[HSE06] VNi2Zn3 in P4/mmm: DOS near E_F (about ±0.2 eV) = 0.327 states/eV per atom
[MS-PBEl] Ag4Au3 in No. 71: DOS near E_F (about ±0.2 eV) = 0.265 states/eV per atom
[HSE06] GaCo3Fe2 in No. 12: DOS near E_F (about ±0.2 eV) = 0.299 states/eV per atom, degree of spin polarisation around E_F = -21.57 %, largest on-site spin moment = 3.213 μB
[SevenNet-l3i5 (machine-learned potential)] RbKSc2P2O in I4mm: G_VRH = 20.61 GPa, VRH Young's modulus = 49.11 GPa, C11 = 112.7 GPa, C12 = 51.45 GPa, C13 = 7.69 GPa, C33 = 12.04 GPa
[PBEsol] FeInB2O6 in No. 148, magnetic configuration: parallel: V/N = 10 Å^3/atom
[PBEsol] InAl3P4 in Amm2, -2% biaxial strain in the (100) plane: wavenumber of the lowest-lying optical phonon at the Brillouin zone centre (negative if imaginary) = 59.70 1/cm
[HSE06] MgRh2CoC in P4/mmm (remark: doubtful): ΔE_f = -0.4 eV atom⁻¹
[r2SCAN] ordered Nb0.8Ta0.2W in No. 123: DOS near E_F (about ±0.2 eV) = 0.671 states/eV per atom
[PBEsol] CsCl-type ZrCu (remark: without LO-TO splitting): highest-frequency Γ mode without LO–TO splitting = 160 1/cm
[MS0] MnCoFe2 in P4/mmm: calculated band gap E_g = 0.0 eV
[r2SCAN] NpN in Fm-3m (remark: doubtful): bulk elastic modulus = 176 GPa
[r2SCAN] TiGa4O8 in No. 12: cell length a = 12.26 Å, unit-cell parameter b = 3.032 Å, lattice parameter c = 9.517 Å, mass density = 5.167 g/cm³, ⟨d_NN⟩ = 1.878 Å, β angle of the conventional unit cell = 124.3 °
[HSE06] alpha-vanadium(V) oxide in No. 59, [010]–[001] shear strain: +2.25% (remark: doubtful: it relaxed to a cell whose proportions differ from the given one's by over 8%): calculated band gap E_g = 3.6 eV [experiment: unstrained V2O5 (Pmmn): band gap = 2.3 eV]
[PET-OMat-S (machine-learned potential)] Ga2ZnBaGe in No. 22, chemically ordered, F222: V/N = 23 Å^3/atom
[SevenNet-l3i5 (machine-learned potential)] SnHgRb2Se4 in No. 121: wavenumber of the lowest-lying optical phonon at the Brillouin zone centre (negative if imaginary) = 29.87 1/cm
[HSE06@PBE] Zn6S5Te in No. 5: calculated band gap E_g = 2.7 eV
[r2SCAN] In3AlNSb3 in P3m1, on the lattice of In3AlNAs3: DOS near E_F (about ±0.2 eV) = 0.114 states/eV per atom
[PBEsol] 21H-silicon carbide in No. 156, biaxially strained by -1.5% in the (0001) plane: static relative permittivity = 10 [experiment: unstrained SiC (phase not stated): static permittivity = 9.7 (substrate material)]
[r²SCAN+D3(BJ)-ATM] Ge2H4O2SSe in No. 7, at a pressure of 4 GPa (remark: doubtful: the result may have an error that comes from the set-up or the analysis): electron effective mass = 0.86 m0
[HSE06] Cd4PbSe5 in No. 44: ΔE_f = -0.7 eV atom⁻¹
[r²SCAN+rVV10] TaZr3Se8 in No. 12: mass density = 5.964 g/cm³, ⟨d_NN⟩ = 2.636 Å
[PET-OMAD-S+D3(BJ) (machine-learned potential)] Cs4CdAs2 in R-3m (remark: without LO-TO splitting): highest-frequency Γ mode without LO–TO splitting = 267 1/cm
[LC-ωPBE] ordered Mg0.75Hg0.25S in No. 215: calculated band gap E_g = 8.0 eV
[r2SCAN] K2LiAgPbO4 in Cm, on the lattice of K2NaLiPbO4: ⟨d_NN⟩ = 2.179 Å, mean distance between the silver site and the 4 closest atoms = 2.304 Å
[r2SCAN] ordered In0.5Al0.5Te in No. 140, initialized in the I4/mcm phase: strong-absorption onset (α = 10 μm⁻¹) = 1.953 eV, R(589 nm) = 39.04 %, real part of the complex refractive index at 589 nm = 4.199, k (589 nm) = 0.723, real part of the complex refractive index at 193 nm = 1.372, k (193 nm) = 2.301
[rVV10] TiCr2S6 in C2/m, +1.5% uniaxial strain along [010]: V/N = 18 Å^3/atom
[MS1] CuAl2 in No. 164: V/N = 14 Å^3/atom [experiment: CuAl2 (I4/mcm): volume = 14.96 Å³/atom (diffraction)]
[r²SCAN+D3(BJ)] C14H12O8S4 in No. 2: cell length a = 6.838 Å, unit-cell parameter b = 7.753 Å, lattice parameter c = 8.380 Å, mass density = 1.729 g/cm³, ⟨d_NN⟩ = 1.249 Å, shortest S–neighbor distance in the first coordination shell = 1.736 Å [experiment: a = 6.867, b = 7.878, c = 8.434 Å (single crystal, 100 K, single-crystal X-ray diffraction, on the paper's own axes)]
[PBEsol] Ag5Ti2 in No. 166, at a pressure of 3 GPa: V/N = 16 Å^3/atom
[PET-OMat-S (machine-learned potential)] Rh3YSi2 in No. 191: V/N = 16 Å^3/atom
[r2SCAN] PbNiBr6 in No. 148: bulk elastic modulus = 27 GPa
[MACE-MPA-0 (machine-learned potential)] TaNiF6 in No. 225 (remark: without LO-TO splitting): highest-frequency Γ mode without LO–TO splitting = 560 1/cm